DFT results

| crystal | symmetry | case | method | remark | volume [Å³ per atom] | observed |
|---|---|---|---|---|---|---|
| tetragonal GeSiO₄ | #82 | - | PET-MAD-S 1.6 (machine-learned potential) | - | 15.3 | - |
| orthorhombic Cu₃CSe | #47 | +0.5% uniaxial deformation along [100] | GGA-PBE | - | 14.0 | - |
| rhombohedral indium gallium phosphide (InGa₃P₄) | #160 | - | GGA-PBE | - | 22.2 | - |
| cubic Ba₄Bi₃ intermetallic | #220 | - | GGA-PBEsol | - | 41.7 | volume = 41.94 Å³/atom (diffraction) |
| tetragonal hafnium zirconium titanium sulfide (Hf₂ZrTiS₈) | #111 | - | MACE-MPA-0 (machine-learned potential) | - | 20.2 | - |
| CaHgGeSb2 | P-6m2 | -2.4% biaxial strain in the (0001) plane | PET-OMAD-S (machine-learned potential) | doubtful: it relaxed to a cell whose proportions differ from the given one's by over 8% | 29.1 | - |
| cubic RuFe intermetallic | #221 | - | SCAN | doubtful | 12.8 | - |
| hexagonal Hf₃P₂S₃ | #189 | - | GGA-PBEsol | - | 18.7 | - |
| tetragonal tungsten molybdenum oxide (WMoO₆) | #99 | +2% (001) biaxial strain | GGA-PBE | - | 14.7 | - |
| SrGa2Al2 | Imm2 | - | PET-MAD-S 1.6 (machine-learned potential) | - | 21.4 | - |
| Ba2HfZrO6 | Fm-3m | - | DFT-LDA | - | 14.2 | - |
| hexagonal zirconium molybdenum nitride (ZrMoN₂) | #187 | +1% (0001) biaxial strain | MACE-MPA-0 (machine-learned potential) | - | 11.4 | - |
| cubic NbMoCo₄ intermetallic | #216 | -1.2% (001) biaxial strain | SevenNet-0 (machine-learned potential) | - | 12.4 | - |
| β-Si₃N₄ | #176 | initial space group P63/m | GFN1-xTB (tight binding) | - | 11.3 | volume = 10.42 Å³/atom (diffraction) |
| trigonal gallium aluminum antimonide (GaAl₂Sb₃) | #156 | +0.8% (101̄0) biaxial strain | PET-OMAD-S+D3(BJ) (machine-learned potential) | - | 28.3 | - |
| NaLiNb2O6 | R3 | - | GGA-PBEsol | - | 11.3 | - |
| cubic MgCu₄Sn intermetallic | #216 | -1% uniaxial deformation along [110] | r²SCAN | - | 14.2 | - |
| rhombohedral RbBrF₆ | #148 | - | GGA-PBEsol | - | 16.3 | - |
| K2BaSi4 | Ima2 | +0.75% biaxial strain in the (001) plane | GGA-PBE | - | 31.1 | - |
| orthorhombic gold tin germanide (Au₆SnGe) | #25 | -0.8% (001) biaxial strain | GGA-PBEsol | - | 17.8 | - |
| rhombohedral indium gallium magnesium oxide (InGaMgO₄) | #160 | - | RPBE | - | 12.5 | - |
| Si3GeN4SeO | P1 | P1 order with 42% unlike pairs | MACE-MPA-0 (machine-learned potential) | - | 13.7 | - |
| tetragonal SnGePb₁₄ | #111 | - | PET-OMat-S (machine-learned potential) | - | 41.7 | - |
| cubic barium zirconium lead oxide (Ba₂ZrPbO₆) | #225 | -3% (001) biaxial strain | GGA-PBE | - | 15.1 | - |